We ran r2SCAN+U on Ni<sub>3</sub>(PO<sub>4</sub>)(P<sub>2</sub>O<sub>7</sub>) (space group P2<sub>1</sub>/c, #14) and found that its incompressibility is 66 GPa.

We ran r²SCAN on the (101) surface plane of Li<sub>6</sub>In<sub>3</sub>Sn (space group P2<sub>1</sub>/m, #11) and found that its WF is 3.4 eV.

We ran r²SCAN on the (20-21) surface of MgZn2P2 (space group P-3m1) and found that its surface energy is 0.7 J/m².

When YAlO<sub>3</sub> (space group Pnma, #62) is calculated with r²SCAN, the lattice thermal conductivity κ<sub>a</sub> at 300 K from r2SCAN BTE calculations is 9.72 W m⁻¹ K⁻¹, the lattice thermal conductivity along the b axis at 300 K (BTE, r2SCAN) is 12.24 W m⁻¹ K⁻¹, the lattice contribution to the c-axis thermal conductivity at 300 K from Boltzmann transport theory at the r2SCAN level is 11.85 W m⁻¹ K⁻¹, the cutoff MFP giving half of the total lattice thermal conductivity at 300 K by the BTE with the r2SCAN meta-GGA is 81.2 nm, the mean κ<sub>lat</sub> at 300 K with no phonon–isotope scattering (r2SCAN phonon BTE) is 11.30 W m⁻¹ K⁻¹ and the τ<sub>4ph</sub>⁻¹/τ<sub>tot</sub>⁻¹ for heat-carrying modes (r2SCAN-BTE, T = 300 K) is 3.5 %. When it is measured, the thermal conductivity is 11 W/(m K) (orthorhombic, single crystal, 300 K, undoped) and the thermal conductivity is 11 W/(m K) (orthorhombic).

We ran r²SCAN on the (112) surface plane of ZrPdGe (space group Pnma, #62) and found that its surface energy is 1.9 J/m².

We ran the Boltzmann equation for a metal (on r2SCAN's electron-phonon coupling, with PBEsol's spin-orbit correction) on Ba<sub>3</sub>Sn<sub>5</sub> (space group Cmcm, #63) and found that its electron λ<sub>mfp</sub> (300 K, r2SCAN, any SOC correction applied) is 3.1 nm, its r2SCAN electron-phonon resistivity at 300 K, SOC-corrected where applicable is 147.52 micro-ohm cm, its 300 K resistivity of 8-nm-wide square nanowires from r2SCAN, corrected for spin-orbit interaction where applicable is 163.9 micro-ohm cm, its electron mean free time in the Drude model at 300 K is 8.22 fs, its maximum-to-minimum directional resistivity ratio from r2SCAN with any spin-orbit coupling correction is 1.45 and its ρ<sub>ph</sub>(300 K) along the best-conducting direction (r2SCAN, SOC-corrected where applicable) is 132.15 micro-ohm cm.

We ran r2SCAN+rVV10 on Hg4Te3S (space group P-4m2) (remark: only rough, in a semimetal) and found that its middle principal plasma frequency normalised by the highest is 1.

We ran r²SCAN on Nd<sub>2</sub>Mn<sub>3</sub>Sb<sub>4</sub>S<sub>12</sub> (space group P-1, #2) and found that its volume per atom is 22 Å3/atom. In the lab, Nd2Mn3Sb4S12 (C2/m) shows a volume of 22.25 Å³/atom (293 K, diffraction).